DFT results

1. tetragonal SnNiAg2 (P4/nmm): PET-OMat-S (machine-learned potential) average volume per atom 17.1 Å^3/atom
2. 3R-copper indium oxide: PBE lattice constant a 3.360 angstrom, unit-cell parameter c 17.47 angstrom, mass per unit volume 6.138 g/cm^3, avg. NN distance rNN 1.938 angstrom, d_min(O–first shell) 1.846 angstrom, longest O bond length in the first coordination shell 1.846 angstrom [lab value: a = 3.29, c = 17.39 Å (3-layer polytype, powder)]
3. monoclinic ordered KCl0.5Br0.5 (C2/m), applied [100]–[010] shear of +4.5%: PBEsol me* 0.40 m_e
4. orthorhombic Zn3CaSe4 (Amm2): PBE lowest ω_opt(Γ) (< 0 if imaginary) 16.60 cm^-1
5. monoclinic Cd2Au3 (C2/m): PBEsol average volume per atom 17.9 Å^3/atom
6. trigonal ordered BiTe0.5Se0.5 (P3m1), (0001) biaxial strain, ε = +1.5%: PBE+D3(BJ) lattice constant a 4.383 angstrom, unit-cell parameter c 22.73 angstrom, mass per unit volume 8.225 g/cm^3, avg. NN distance rNN 3.029 angstrom, d_min(Bi–first shell) 2.920 angstrom, longest Bi bond length in the first coordination shell 3.396 angstrom
7. trigonal tellurium: SevenNet-0 (machine-learned potential) (remark: doubtful: it relaxed to a cell whose proportions differ from the given one's by over 8%) average volume per atom 32.7 Å^3/atom [lab value: volume 33.94 Å³/atom (diffraction)]
8. orthorhombic ordered Hf0.25Zr0.75Si2 (C222): PET-MAD-S 1.6 (machine-learned potential) E_form -0.52 eV per atom
9. LiBiHf2O6 (P4/mmm): r2SCAN average volume per atom 13.5 Å^3/atom
10. orthorhombic TiHfPbSrO6 (Pmm2), uniaxial strain ε = -1.2% along [100]: PBE (remark: doubtful) me* 0.80 m_e
11. Si8CGe7 (C2), -0.75% biaxial strain in the (001) plane: HSE06@PBE calculated bandgap energy 0.89 eV
12. orthorhombic MnCsGeO4 (Pna21): r2SCAN largest atomic spin magnetic moment 3.730 μ_B
13. tetragonal perovskite SRO (I4/mcm), uniaxial strain ε = +2% along [001]: PBE density of states within about 0.2 eV of the Fermi energy 0.435 states/eV per atom, spin polarisation of the electronic states near the Fermi level -33.91 %, largest atomic spin magnetic moment 1.335 μ_B, energy relative to the unstrained structure 3.216 meV per atom, axial stress under uniaxial loading (tensile positive) 3.880 GPa [lab value: SrRuO3 (Pnma): ordered moment 1.4 μB (for Ru, at a low temperature, by neutron diffraction, on a powder)]
14. NaSi2N3 (Cmc21), -1.6% uniaxial strain along [010]: GW (G0W0@PBE) calculated bandgap energy 6.13 eV
15. rhombohedral NiMo6S8 (R-3): SevenNet-l3i5 (machine-learned potential) average volume per atom 17.9 Å^3/atom
16. orthorhombic Sn4Cu (Ccce), (010) biaxial strain, ε = +3%: PBEsol (remark: doubtful: the k-mesh, or the interpolation on it, may be too coarse) average volume per atom 23.8 Å^3/atom
17. monoclinic Cd6TeS3Se2 (Cm), (001) biaxial strain, ε = +0.5%: r2SCAN longest S bond length in the first coordination shell 2.592 angstrom, out-of-plane strain ε⊥ for the (001) orientation -0.608 %
18. orthorhombic TiZrPbSnO6 (Imm2): PBEsol lattice constant a 5.607 angstrom, lattice constant b 5.662 angstrom, unit-cell parameter c 8.415 angstrom, mass per unit volume 6.974 g/cm^3, avg. NN distance rNN 2.026 angstrom
19. orthorhombic TaBiSr2O6 (Pmm2), at a pressure of 6 GPa: HSE06 calculated minimum vertical band gap 3.235 eV
20. ZnO (F-43m), +3% uniaxial strain along [111]: RPBE calculated minimum vertical band gap 0.875 eV [lab value: unstrained ZnO (zinc blende, F-43m): band gap 3.27 eV]
21. cubic RuSi2 (Fm-3m): PBEsol density of states within about 0.2 eV of the Fermi energy 0.754 states/eV per atom, mean Fermi velocity ⟨vF⟩ 5.649 10⁵ m/s
22. TaNb3S8 (P2/m), -0.75% biaxial strain in the (001) plane: PBEsol average volume per atom 18.8 Å^3/atom
23. monoclinic TiCrCN (Cm), (001) biaxial strain, ε = +2.4%: MACE-MPA-0 (machine-learned potential) energy relative to the unstrained structure 12.04 meV per atom, average of the two in-plane principal stresses (tension taken as positive) 9.157 GPa
24. monoclinic TaTiSi4 (P21/m), (001) biaxial strain, ε = -1%: LDA lattice constant a 6.922 angstrom, lattice constant b 3.521 angstrom, unit-cell parameter c 7.071 angstrom, mass per unit volume 6.788 g/cm^3, avg. NN distance rNN 2.478 angstrom, d_min(Ta–first shell) 2.592 angstrom
25. trigonal AlAgTi (P3m1): EAM (force field) average volume per atom 17.4 Å^3/atom
26. CuPt-ordered Ga0.5Al0.5As (R3m), (0001) biaxial strain, ε = +3.6%: PBE lattice constant a 4.206 angstrom, unit-cell parameter c 19.58 angstrom, mass per unit volume 4.094 g/cm^3, avg. NN distance rNN 2.491 angstrom, d_min(Ga–first shell) 2.498 angstrom, longest Ga bond length in the first coordination shell 2.553 angstrom
27. rock-salt hafnium nitride (Fm-3m): PBEsol elastic stiffness c44 120.7 GPa, νH 0.256, polycrystalline longitudinal sound velocity 6.016 km/s, shear sound speed (polycrystalline) 3.443 km/s, Debye temperature derived from elastic moduli 506.0 K [lab value: C44 150 GPa (295 K, neutron scattering), Poisson's ratio 0.25 (cubic), Debye temperature 291 K (NaCl type, 298 K, diffraction, X-ray Debye-Waller factors)]
28. trigonal AlInPAs (P3m1): PBEsol calculated minimum vertical band gap 1.176 eV
29. monoclinic ZrW3Si5 (Cm): TPSS density of states within about 0.2 eV of the Fermi energy 0.387 states/eV per atom
30. monoclinic Mo2WAl (P2/m), (100) biaxial strain, ε = +0.8%: PBE density of states within about 0.2 eV of the Fermi energy 0.686 states/eV per atom, mean Fermi velocity ⟨vF⟩ 4.117 10⁵ m/s
31. 2H-niobium diselenide, (0001) biaxial strain, ε = -0.5%: PBE+D3(BJ) average volume per atom 20.4 Å^3/atom [lab value: unstrained NbSe2 (P63/mmc): volume 21.44 Å³/atom (diffraction)]
32. W2MoReS8 (P3m1): SevenNet-0 (machine-learned potential) (remark: doubtful: it includes the strain energy of another functional's geometry) E_form -0.75 eV per atom